Calculated properties

Q: What does r2SCAN+D3(BJ) give for Cu4SnSiS6 (Cm)?
A: The atomic volume is 18.4 Å3/atom.

Task: estimate the PET-MAD-S 1.6 (machine-learned potential) result for SrClI (P4/nmm).
Answer: atomic volume 31.8 Å3/atom

Task: estimate the r2SCAN result for ScFeO3 (R-3c).
Answer: atomic volume 10.7 Å3/atom

Task: estimate the PET-OMAD-S (machine-learned potential) result for Ca3AlN3 (P4/mmm).
Answer: atomic volume 15.8 Å3/atom

Q: What does PBEsol give for AuGaTe2 (I-42d)?
A: The atomic volume is 29.5 Å3/atom.

Q: What does LDA give for Sr2MgS3 (P-3m1)?
A: The atomic volume is 22.6 Å3/atom.

Task: estimate the LDA result for CuAu-ordered CuAlSe2 (P-4m2) (-1.6% uniaxial strain along [110]).
Answer: atomic volume 20.1 Å3/atom
Measurements on unstrained CuAlSe2 (I-42d) find a volume of 21.54 Å³/atom (diffraction).

Task: estimate the vdW-DF-cx result for LaPtCuGa (R3m).
Answer: atomic volume 19.9 Å3/atom

Q: What does HSE06 give for Mg5SSeTe3 (R3m)?
A: The atomic volume is 29.8 Å3/atom.

Q: What does HSEsol+SOC give for Ca2CuZn3 (R-3m)?
A: The atomic volume is 19.2 Å3/atom.

Q: What does PBEsol give for InAl4As2Sb3 (Cm) (+2% uniaxial strain along [010])?
A: The atomic volume is 27.6 Å3/atom.

Task: estimate the PBEsol result for Al5P3Sb2 (R3m).
Answer: atomic volume 23.7 Å3/atom

Q: What does optPBE-vdW give for MoZr2N (Immm)?
A: The atomic volume is 16.9 Å3/atom.

Q: What does r2SCAN+SOC give for CsNaIn2Br4 (P2/m)?
A: The atomic volume is 37.7 Å3/atom.

Q: What does MACE-MPA-0 (machine-learned potential) give for ZnHg3S2Se2 (C2)?
A: The atomic volume is 27.0 Å3/atom.

Task: estimate the r2SCAN-L result for Mg2TeSe (P4/mmm).
Answer: atomic volume 23.2 Å3/atom

Task: estimate the r2SCAN result for V2Al3 (P4/m).
Answer: atomic volume 14.3 Å3/atom

Task: estimate the r2SCAN result for Ca3AuN (Pm-3m) (-1.2% uniaxial strain along [001]).
Answer: atomic volume 22.0 Å3/atom
Experimentally, unstrained Ca3AuN (Pm-3m) has a volume of 22.42 Å³/atom (diffraction).

Task: estimate the r2SCAN result for MgSnF6 (R-3).
Answer: atomic volume 13.4 Å3/atom

Task: estimate the PBEsol result for LiSnH (P21/m).
Answer: atomic volume 16.1 Å3/atom

Task: estimate the PBEsol result for Ga2AlAs3 (P3m1).
Answer: atomic volume 22.7 Å3/atom

Task: estimate the r2SCAN result for SiC (Pmm2).
Answer: atomic volume 10.9 Å3/atom
Experiment gives SiC (R3m) a volume of 10.33 Å³/atom (diffraction).

Q: What does r2SCAN give for YAlIn2F8 (P-1)?
A: The atomic volume is 15.7 Å3/atom.

Task: estimate the r2SCAN+SOC result for RuZn2Al6 (P-62m).
Answer: atomic volume 15.1 Å3/atom